First-principles data

Crystal, Symmetry, Case, measured, Functional, Volume [Å³/atom]
BaWAs3, C2/m, at 1.5 GPa, -, GGA-PBEsol, 27
NiB4, R-3m, biaxially strained by +2% in the (0001) plane, -, r2SCAN meta-GGA, 7
RbLi2InBrCl5, P1, -, -, GGA-PBEsol, 28
Sc2SiSe, C2/m, -, -, SG4, 20
ZnAs, Pbca, -, "volume = 19.46 Å³/atom (100 K, diffraction)", PET-MAD-S 1.6 (machine-learned potential), 19
blue gold (AuIn2), -, biaxially strained by -0.5% in the (110) plane, unstrained AuIn2 (Fm-3m): volume = 22.91 Å³/atom (diffraction), GGA-PBEsol, 23
LiAgAl2S4, I-4, -, -, r²SCAN+D3(BJ), 20
NiAs-type IrSn, P63/mmc, -, volume = 19.05 Å³/atom (diffraction), GAM, 20
CrAu4, C2/m, +1.5% biaxial strain in the (001) plane, -, HSE06 hybrid DFT, 17
BaCuSb, Cmcm, -, -, HSE06 hybrid DFT, 29
Ga2Se2Te, I41md, -, volume = 28.26 Å³/atom (diffraction), r²SCAN+SOC, 29
Ba4PI4Br, C2/m, biaxially strained by -0.8% in the (100) plane, -, PET-OMat-S (machine-learned potential), 47
PtRuCuAl3, Pmm2, -, -, r²SCAN+SOC, 16
TiGaB, P-6m2, biaxially strained by +1% in the (0001) plane, -, GGA-PBEsol, 12
LiCa4B3N6, Im-3m, -, volume = 12.86 Å³/atom (diffraction), HSE06 hybrid DFT, 13
CoAl3, Cmcm, -, -, DFT-LDA, 13